At the HSE06+D3(BJ) level, Ga2AlSbAs2 in Pm shows a calculated minimum direct band gap of 1.021 eV.
According to r²SCAN, Au3TaS2Te2 in Cmm2 (-2.4% biaxial strain in the (010) plane, other dimensions held) has a mh* (harmonic average over directions) of 0.315 mₑ, a total energy per atom referenced to zero strain of 9.393 meV per atom and a mean in-plane stress σ∥ (positive = tensile) of -2.369 GPa.
According to PBEsol, InAl2As3 in C222 (-0.8% uniaxial strain along [010]) has a cell length a of 5.827 Å, a unit cell dimension b of 17.28 Å, a c of 5.826 Å, a mass density of 4.457 g/cm^3, an avg. NN distance rNN of 2.489 Å and a minimum first-shell distance around Al of 2.462 Å.
According to PBE+D3(BJ), Ti3MoS7Se in P3m1 (+2.4% uniaxial strain along [11-20]) (remark: doubtful) has an electronic DOS in a window of about ±0.4 eV centered on the Fermi energy of 0.334 states/eV per atom.
According to PBE, GeSiO4 in C2221 (on the lattice of SnSiO4) has a conduction-band effective mass of 0.55 mₑ.
According to PBEsol, In2Ga4AlSb7 in Imm2 has a mass density of 5.417 g/cm^3, an avg. NN distance rNN of 2.693 Å, a cell length a of 4.425 Å, a unit cell dimension b of 4.425 Å, a c of 43.46 Å and an average distance from the Sb site to its 4 nearest neighbors of 2.704 Å.
According to HSE06, Ca2VN3 in C2/c (+0.75% biaxial strain in the (001) plane) has a calculated energy gap of 2.75 eV.
At the PBE level, TiVO4 in I-4m2 (-3.6% uniaxial strain along [001], other dimensions held) shows an avg. NN distance rNN of 1.917 Å, a minimum first-shell distance around Ti of 1.923 Å and a longest center-to-vertex distance in the Ti coordination polyhedron of 2.004 Å.
At the PBEsol level, RuOS in Pmn2_1 (+0.8% biaxial strain in the (001) plane) shows a longest center-to-vertex distance in the Ru coordination polyhedron of 2.274 Å and a perpendicular strain ε⊥ along the (001) normal of -0.710 %.
According to PBEsol, α-tungsten disilicide has a frequency of the lowest Γ-point optical mode (negative values denote imaginary frequencies) of 262.3 cm^-1.
According to PBE, Cd3PbS2Se2 in Pm has an average distance from the Pb site to its 4 nearest neighbors of 2.881 Å.
According to PBEsol, W3Mo2N5 in Cm (+0.5% biaxial strain in the (100) plane) has a calculated energy gap of 0.00 eV.
At the MEAM (force field) level, FeNi in Pm-3m shows an energy relative to the CuPt-type phase of 19.59 meV per atom.
At the PBEsol level, SmPtGa3 in I-4m2 (remark: not the ground state) shows a cell volume per atom of 18.6 Å3/atom.
At the LAK level, NaKNiF4 in I4mm (+2.4% biaxial strain in the (001) plane) shows a net magnetic moment μ of 0.29 μ_B/atom.
At the PBE level, PtAuZn2Ge2 in R3m shows a calculated energy gap of 0.00 eV.
At the PBEsol level, HfSnO4 in P2_1 (on the lattice of HfTiO4) shows a conduction-band effective mass of 0.75 mₑ.
At the vdW-DF-cx level, TiVCl6 in P-31m (+1.6% uniaxial strain along [0001]) shows an electronic DOS in a window of about ±0.2 eV centered on the Fermi energy of 0.641 states/eV per atom, a spin polarisation in the vicinity of the Fermi level of 67.56 % and a largest local spin magnetic moment μ_spin of 1.898 μB.
At the PBEsol level, BiGaS2Te in Imm2 shows a cell volume per atom of 30.7 Å3/atom.
At the PBEsol level, Pd2CoNiGe2 in P-6m2 shows an electronic DOS in a window of about ±0.2 eV centered on the Fermi energy of 0.588 states/eV per atom.
At the rev-vdW-DF2 level, SnPtTe4 in P2/m shows an electronic DOS in a window of about ±0.2 eV centered on the Fermi energy of 0.388 states/eV per atom.
According to r²SCAN, PbF2 in Fm-3m has a cell volume per atom of 17.2 Å3/atom. Experiment gives it a volume of 17.38 Å³/atom (diffraction).
At the PBE level, GaAlP2 in P3m1 (-0.5% uniaxial strain along [0001]) shows a mh* (harmonic average over directions) of 0.323 mₑ, a total energy per atom referenced to zero strain of 0.262 meV per atom and a uniaxial stress σ (positive in tension) of -0.800 GPa.
According to PBE+U, NaCo2SbO4 in P4/nmm has a net magnetic moment μ of 0.00 μ_B/atom.